Calculated properties

At the PBE level, ordered MnP0.5As0.5 in Pmn2_1, orthorhombic ((001)-plane biaxial strain: +3%) shows a computed electronic band gap of 0.0 eV.

At the WC level, ordered In0.5Sc0.5N in R3m, rhombohedral shows a direction-averaged hole mass mh (harmonic mean) of 0.901 m_0.

According to GFN1-xTB (tight binding), 10H-SiC in P3m1, trigonal (+1.2% strain applied along the [1-100] axis) has an average volume per atom of 11 Å³ per atom. In experiments on unstrained SiC (P3m1), the volume is 10.34 Å³/atom (diffraction).

At the rev-vdW-DF2 level, tin telluride (SnTe) in Cmcm, orthorhombic (-0.5% strain applied along the [100] axis) (remark: doubtful) shows a DOS near EF (about ±0.2 eV) of 0.029 states/eV per atom.

According to PET-OMat-S (machine-learned potential), LaSbFe2O6 in R3 has an average volume per atom of 13 Å³ per atom.

According to PBEsol, calcium hafnium sulfide (CaHfS3) in P3m1, trigonal has a lowest zone-center optical phonon frequency (negative if imaginary) of 101.5 1/cm.

At the PET-MAD-S 1.6+D3(BJ) (machine-learned potential) level, In2AlP2Sb in Imm2, orthorhombic (-1% strain applied along the [001] axis) shows a strain energy of 0.452 meV atom⁻¹ and a uniaxial stress (+ tensile, − compressive) of -0.522 GPa.

At the PET-OMAD-S (machine-learned potential) level, HfZrSe2Te2 in P2/m, monoclinic (remark: doubtful: it includes the strain energy of another functional's geometry) shows a formation enthalpy of -1.1 eV per atom.

According to PBE, HfSe2O6 in P21/c has a bulk modulus K of 28 GPa.

At the PBE level, intermetallic HfPb in Pm-3m, cubic (remark: without LO-TO splitting) shows a highest-frequency Γ mode without LO–TO splitting of 111 1/cm.

At the PBE level, Mn6Co16Ge7 in Fm-3m shows a largest local spin magnetic moment μ_spin of 3.590 μB.

At the HSE06@PBE level, K3GaSe3 in P21/c (-1.5% biaxial strain in the (010) plane) shows a computed electronic band gap of 2.9 eV.